According to LDA, ZnSiN2 [I-42d] has a calculated energy band gap of 3.3 eV.
At the rVV10 level, InGaSSe [P63mc, hexagonal] (+0.75% [1-100]/[0001] shear strain) shows a calculated energy band gap of 0.3 eV.
At the HSE06 level, In3Al2GaSb6 [P31m, trigonal] shows a calculated energy band gap of 0.8 eV.
At the PBEsol level, KTlS3 [Cmc21, orthorhombic] shows a calculated energy band gap of 0.8 eV.
At the GW (G0W0 from r2SCAN) level, ZnIn2Se4 [P-42m, tetragonal] (+2% isotropic strain within the (001) plane) shows a calculated energy band gap of 1.9 eV. In experiments on unstrained ZnIn2Se4 (I-4), the band gap is 1.82 eV.
At the LDA (VWN) level, AgAlTe2 [R-3m, rhombohedral] (in the InAlTe2 lattice) shows a calculated energy band gap of 0.0 eV. In experiments on unstrained AgAlTe2 (chalcopyrite, I-42d), the band gap is 2.35 eV.
According to r²SCAN, Ba2IrCu [R3m, rhombohedral] (at 2 gigapascals) has a calculated energy band gap of 0.0 eV.
At the HSE06 level, TiCu4 [I4/m] shows a calculated energy band gap of 0.0 eV.
According to N12, NiAuCu2 [R3m, rhombohedral] has a calculated energy band gap of 0.0 eV.
At the HSE06 level, SnNi3Ge2 [P6/mmm, hexagonal] shows a calculated energy band gap of 0.0 eV.
According to DD-PBE0, Rb2PbZnF6 [Fm-3m, cubic] (at 7.5 gigapascals) has a calculated energy band gap of 7.3 eV.
At the HSE06 level, Zr3Co4Ge4 [Immm, orthorhombic] (under biaxial strain of -2.4% in the (001) plane, other dimensions fixed) shows a calculated energy band gap of 0.0 eV.